Calculated properties

orthorhombic Zr3PdPt2Zn3In3 (space group Imm2, #44) (at 10 GPa) was studied in DFT-r2SCAN (remark: without LO-TO splitting), where its maximum zone-center phonon frequency (no LO-TO splitting) equals 230 cm^-1.

monoclinic Cs2Na3LiF6 (space group C2, #5) was studied in DFT (LDA), where its formation energy per atom equals -3.12 eV atom⁻¹.

hexagonal YSeF (space group P-6m2, #187) was studied in DFT-PBEsol, where its Debye temperature (elastic) equals 376.6 K.

Within PBEsol+SOC, tetragonal ordered ScTe0.5Se1.5 (space group P-4m2, #115) (lattice fixed to that of Y2TeSe3) is found to have a computed band-gap energy of 0.00 eV.

Sr2SeF2 (space group I4/mmm) was studied in vdW-DF-cx, where its volume per atom equals 20.2 A^3/atom.

AgCu8 (space group I4/mmm) (+1.6% biaxial strain in the (001) plane) was studied in HSEsol, where its computed band-gap energy equals 0.00 eV.

Within DFT (LDA), trigonal W2TiSiC4 (space group P3m1, #156) is found to have an average DOS within approximately ±0.2 eV of the Fermi level of 0.477 states/eV per atom.

hexagonal SrPtAl (space group P-62m, #189) was studied in PET-OMAD-S (machine-learned potential), where its elastic constant C44 equals 43.23 GPa, its Voigt-Reuss-Hill Poisson ratio ν_VRH equals 0.319, its polycrystalline longitudinal elastic wave velocity v_l equals 3.836 km s⁻¹, its transverse acoustic velocity v_T in polycrystalline form equals 1.977 km s⁻¹ and its Debye temperature (elastic) equals 238.5 K.

Within DFT-HSE06, zinc-blende GaSb (space group F-43m) (+1.2% biaxial strain in the (111) plane) is found to have a computed minimum vertical band gap of 0.539 eV. Experiment gives unstrained GaSb (F-43m) a band gap of 0.8 eV (80 K, optical absorption edge).

tetragonal BeAgVO4 (space group I-4, #82) was studied in DFT-r2SCAN, where its volume per atom equals 12.9 A^3/atom.

Within HSE12s, HfSSe (space group P3m1) (-4.5% biaxial strain in the (0001) plane, other dimensions held) is found to have a computed minimum vertical band gap of 1.875 eV.

trigonal ordered Ba0.5Ca0.5MgIn (space group P-3m1, #164) was studied in r²SCAN-L, where its average DOS within approximately ±0.2 eV of the Fermi level equals 0.557 states/eV per atom.